Calculated properties

[PBEsol] hexagonal Ta3Ti3Ge2Si (P-62m, No. 189), on the lattice of Zr3Ti3Ge2Si (remark: doubtful): resistivity ρ at 300 K = 187 μΩ-cm
[PBEsol] orthorhombic VRh (Cmmm, No. 65): resistivity ρ at 300 K = 22 μΩ-cm
[PBEsol] tetragonal LaIrSn3 (I4mm, No. 107): resistivity ρ at 300 K = 33 μΩ-cm
[r²SCAN] ZrTiPd (P4/mmm): resistivity ρ at 300 K = 35 μΩ-cm
[PBEsol] orthorhombic TiWSi4 (F222, No. 22): resistivity ρ at 300 K = 23 μΩ-cm
[PBEsol] orthorhombic HfNbTi2C4 (Pmm2, No. 25): resistivity ρ at 300 K = 17 μΩ-cm
[PBEsol] orthorhombic Hf2Ti2N3 (Imm2, No. 44): resistivity ρ at 300 K = 32 μΩ-cm
[r²SCAN] rock-salt HfN (Fm-3m), +1.6% uniaxial strain along [111], other dimensions held: resistivity ρ at 300 K = 17 μΩ-cm; vs lab value: unstrained HfN (Fm-3m): resistivity = 33 μΩ cm (295 K, handbook value)